First-principles data

| Compound | Space group | System | Functional | Remark | Result | lab value |
|---|---|---|---|---|---|---|
| LaTlSe₂ | R-3m, rhombohedral | - | r2SCAN | - | orientationally averaged effective hole mass (harmonic average) 0.360 m0; G_VRH 20.55 GPa; Young's modulus (Voigt–Reuss–Hill average) 52.38 GPa; stiffness matrix element C11 70.71 GPa; stiffness matrix element C12 23.19 GPa | - |
| Rb₂KAu₃Sb₂ | R-3m, rhombohedral | - | HSE06 | - | theoretical smallest direct gap 1.705 eV | - |
| Cs2ReF6 | P-3m1 | -1.5% biaxial strain in the (0001) plane | r2SCAN | - | largest atomic spin magnetic moment 2.566 μ_B; total energy per atom referenced to zero strain 1.760 meV atom⁻¹; average in-plane normal stress (+ tensile, − compressive) -0.765 GPa | - |
| BiBr₂I | P6₃/mmc, hexagonal | - | WC | doubtful | density of states N(E) averaged over approximately E_F ± 0.2 eV 0.854 states/eV per atom | - |
| Fe₄Ag₃Pt₂ | Imm2, orthorhombic | - | PBEsol+DMFT | - | theoretical band gap 0.00 eV | - |
| Cu₂AuSn | P4/mmm, tetragonal | - | PBEsol | without LO-TO splitting | top zone-centre optical mode 193 cm⁻¹ | - |
| In₅N₂Sb₃ | Imm2, orthorhombic | 2 GPa | optB88-vdW | - | density of states N(E) averaged over approximately E_F ± 0.2 eV 0.257 states/eV per atom | - |
| CuCo₅ | C2/m, monoclinic | - | PBEsol | - | theoretical density 9.426 g/cm^3; mean distance to the closest neighbouring atom 2.424 Å; a 8.174 Å; lattice parameter b 2.459 Å; lattice parameter c 6.939 Å; β (conventional cell) 115.2 degrees | - |
| skippenite (Bi2Se2Te) | R-3m | +4.5% biaxial strain in the (11-20) plane | mTASK | - | theoretical band gap 1.53 eV | unstrained Bi2Se2Te (alloy, R-3m): band gap 0.25 eV (ARPES at 10-80 K) |
| RhNi₆Au | P4/mmm, tetragonal | - | PET-OMat-S (machine-learned potential) | - | E_form 0.05 eV atom⁻¹ | - |
| TaNb₁₁ | Immm, orthorhombic | biaxially strained by +1% in the (010) plane | BEEF-vdW | - | density of states N(E) averaged over approximately E_F ± 0.4 eV 1.465 states/eV per atom | - |
| C₁₀H₄Cl₅NO₂S | P-1, triclinic | - | r²SCAN+rVV10 | - | theoretical smallest direct gap 2.387 eV | - |
| V₅NiGe₄ | Pm, monoclinic | - | PBEsol | - | density of states N(E) averaged over approximately E_F ± 0.2 eV 0.753 states/eV per atom | - |
| PdNO₂F₆ | Cmmm, orthorhombic | - | r²SCAN+D3(BJ) | - | average volume per atom 12.1 Å³ per atom | - |
| YMnFeSi₂ | F222, orthorhombic | ordered F222 structure | PBEsol | - | theoretical density 5.729 g/cm^3; mean distance to the closest neighbouring atom 2.426 Å; a 5.431 Å; lattice parameter b 9.994 Å; lattice parameter c 16.39 Å | - |
| C₂₈H₃₀O₂S₂ | P-1, triclinic | 3 GPa | HSE06+D3(BJ) | doubtful: the cell isn't fully relaxed | theoretical band gap 1.23 eV | - |
| Fe₃Ir₁₃ | Amm2, orthorhombic | - | PBEsol+DMFT | - | maximum long-time d-shell magnetic moment in the paramagnetic phase 1.764 μ_B; maximum instantaneous local moment of a d shell 2.434 μ_B; quasi-particle mass in units of the bare band mass 2.104 | - |
| SrNiCuSi | P6₃mc, hexagonal | +1.6% uniaxial strain parallel to [11-20] | r2SCAN | - | a 4.059 Å; lattice parameter c 10.58 Å; theoretical density 5.181 g/cm^3; mean distance to the closest neighbouring atom 2.511 Å; shortest Cu nearest-neighbour distance 2.379 Å; longest Cu–neighbour distance in the first coordination sphere 2.468 Å | - |
| Ta₃PbC | Cmcm, orthorhombic | - | PBEsol | - | elastic-constant Debye temperature T_D 265.0 K | - |
| Nb₂MoAl₇Co | Cm, monoclinic | - | r2SCAN | - | average volume per atom 15.1 Å³ per atom | - |
| CoIr₂Ge₄ | C2/m, monoclinic | - | PBEsol | - | magnetic moment per atom 0.06 μB/atom | - |
| TiCu₂Al | P4/mmm, tetragonal | - | LAK | - | magnetic moment per atom 0.23 μB/atom | - |
| RhRu₇ | Fm-3m, cubic | constrained to the RhCo₇ lattice | r2SCAN | - | density of states N(E) averaged over approximately E_F ± 0.2 eV 0.700 states/eV per atom | - |
| Li₇TaO₆ | R3, rhombohedral | biaxially strained by +1% in the (10-10) plane | PET-MAD-S 1.6+D3(BJ) (machine-learned potential) | - | total energy per atom referenced to zero strain 1.209 meV atom⁻¹; average in-plane normal stress (+ tensile, − compressive) 2.073 GPa | - |
| Ti₂TaVGe₂ | Immm, orthorhombic | - | PBEsol | - | theoretical band gap 0.00 eV | - |
| Ni₃Pt₄Cu | P4/mmm, tetragonal | 10 GPa | PBEsol | - | density of states N(E) averaged over approximately E_F ± 0.2 eV 1.337 states/eV per atom; spin polarization near E_F -34.80 %; largest atomic spin magnetic moment 0.675 μ_B | - |
| Cu₃AuS₂ | R32, rhombohedral | +3% uniaxial strain parallel to [0001] | HSE06 | - | theoretical band gap 1.79 eV | - |
| CoNi₂Rh₃Al₆ | Pm, monoclinic | - | PBEsol | - | average volume per atom 12.4 Å³ per atom | - |
| InGa₆N₅As₂ | R3m, rhombohedral | - | MACE-MPA-0 (machine-learned potential) | - | stiffness matrix element C11 142.2 GPa; stiffness matrix element C12 52.52 GPa; stiffness matrix element C13 20.87 GPa; stiffness matrix element C33 80.23 GPa; stiffness matrix element C44 -0.45 GPa | - |
| Cu₅PdNi₂ | I4/mmm, tetragonal | - | EAM (force field) | - | compression modulus 123 GPa | - |
| CeMnOTe₂ | C2/m, monoclinic | - | PET-OMat-S (machine-learned potential) | - | G_VRH 28.72 GPa; Young's modulus (Voigt–Reuss–Hill average) 72.62 GPa; Poisson's ratio (Hill) 0.264; polycrystalline longitudinal sound velocity 3.634 km/s; v_t (polycrystal) 2.057 km/s; elastic-constant Debye temperature T_D 240.1 K | - |
| C₃H₉In | P4₂/n, tetragonal | 3 GPa | DD-r²SCANH+SOC | - | theoretical band gap 6.07 eV | - |